{"compound": "ordered In₀.₆₂₅Al₀.₃₇₅N", "space_group": "P3m1", "system": "point defect Hg_In (site 1 of 5), site fraction 1/15", "method": "PBE", "remark": "doubtful", "total magnetization of the cell [μB]": 0.122, "largest local spin magnetic moment μ_spin [μB]": 0.026}
{"compound": "CoAl", "space_group": "C2/m", "method": "PET-OMat-S (machine-learned potential)", "V/N [Å³ per atom]": 12.0}
{"compound": "Pb2Ge2Se2STe3", "space_group": "Cm", "method": "r2SCAN", "remark": "doubtful: it includes the strain energy of another functional's geometry", "E_f [eV atom⁻¹]": -0.14}
{"compound": "ScInN2", "space_group": "C2/m", "method": "PBE", "ε(0)": 51.5}
{"compound": "TaWC", "space_group": "P3m1", "system": "(11-20) surface, 7.7 Å film", "method": "r2SCAN+rVV10", "surface formation energy [J/m^2]": 4.00}
{"compound": "FeAlO₂Cl₂", "space_group": "Pmm2", "system": "freestanding sheet, number of layers: 2", "method": "rev-vdW-DF2", "remark": "not the ground state; doubtful", "net magnetization [μ_B/atom]": 0.66}
{"compound": "TaMoSSe3", "space_group": "P3m1", "system": "Br substituting for S, 1 in 4", "method": "rev-vdW-DF2", "electronic DOS in a window of about ±0.4 eV centered on the Fermi energy [states/eV per atom]": 0.487}
{"compound": "ZnNi₃O₄", "space_group": "Pm3̄m", "method": "r2SCAN", "remark": "not the ground state; doubtful", "ΔE_mix vs. Fm3̄m NiO and Fm3̄m ZnO [meV/atom]": 5.750}
{"compound": "antifluorite Ir₂P(111) surface", "system": "thickness t = 16.1 Å", "method": "PET-OMat-S (machine-learned potential)", "surface formation energy [J/m^2]": 1.92}
{"compound": "TiCo", "space_group": "Pm-3m", "method": "optB88-vdW", "remark": "doubtful: it includes the strain energy of another functional's geometry", "E_f [eV atom⁻¹]": -0.42, "lab value": "formation enthalpy = -82.6 kJ/mol (298 K, direct synthesis calorimetry)"}
{"compound": "Sn₃CGe₂", "space_group": "P3m1", "method": "vdW-DF-C09", "electronic DOS in a window of about ±0.4 eV centered on the Fermi energy [states/eV per atom]": 0.148}
{"compound": "FePdSi₄", "space_group": "R3̄m", "method": "r2SCAN", "cell parameter a [angstrom]": 3.750, "c-axis lattice parameter [angstrom]": 20.94}
{"compound": "MgZnO2", "space_group": "R3m", "system": "neutral O vacancy (next to 1 Mg and 3 Zn), under +3% of biaxial strain in the (0001) plane ({111} on the underlying cubic axes), 28-atom cell, from the pure elements", "method": "SevenNet-l3i5 (machine-learned potential)", "formation enthalpy [eV]": 4.74}
{"compound": "ordered GaSe₀.₅S₀.₅", "space_group": "P3m1", "system": "freestanding sheet, 1-layer-thick film", "method": "PBE+D3(BJ)", "remark": "doubtful", "CBM depth below vacuum [eV]": 3.97}
{"compound": "AuGaAl", "space_group": "P4mm", "method": "PBEsol", "theoretical VBM–CBM gap [eV]": 0.00}
{"compound": "AuAl(001) surface", "space_group": "Pnma", "system": "thickness t = 6.3 Å", "method": "LDA", "electronic DOS in a window of about ±0.2 eV centered on the Fermi energy [states/eV per atom]": 0.345}
{"compound": "rhombohedral WS₂", "system": "freestanding sheet, 1-layer-thick film", "method": "rev-vdW-DF2", "E_vac − E_VBM [eV]": 5.93, "lab value": "WS2 (R3m): ionisation energy = 5.74 eV (film, 1 layer)"}
{"compound": "KSnO₃", "space_group": "P4mm", "method": "r2SCAN", "E_f [eV atom⁻¹]": -1.34}
{"compound": "MgCdSn2O6", "space_group": "R3", "system": "neutral Cd-on-Mg antisite, 40-atom cell, from the pure elements", "method": "LDA", "remark": "doubtful: it includes the strain energy of another functional's geometry", "formation enthalpy [eV]": 3.67}
{"compound": "PdNiSi₄", "space_group": "R3̄m", "system": "point defect V_Si× (10-fold site), calculated in a cell of 24 atoms", "method": "PBEsol", "average displacement of first-nearest-neighbor atoms away from the defect site [angstrom]": -0.029, "displacement d_max of the most displaced host atom [angstrom]": 0.117}
{"compound": "MoPt₂", "space_group": "Immm", "method": "PBE", "V/N [Å³ per atom]": 15.4, "lab value": "volume = 15.06 Å³/atom (diffraction)"}
{"compound": "Ta₂Nb₃CN₄(110) surface", "space_group": "I4/mmm", "system": "thickness t = 8.8 Å", "method": "PBEsol", "surface formation energy [J/m^2]": 1.44}
{"compound": "LaMo₆S₈", "space_group": "R3̄", "method": "PBE", "remark": "doubtful: the average over energy may be far from the value at the Fermi level itself, and can even change the other way", "electronic DOS in a window of about ±0.4 eV centered on the Fermi energy [states/eV per atom]": 0.304}
{"compound": "TiRuO₄(010) surface", "space_group": "Cmmm", "system": "thickness t = 13.3 Å", "method": "r2SCAN", "remark": "doubtful: it includes the strain energy of another functional's geometry", "surface formation energy [J/m^2]": 0.68}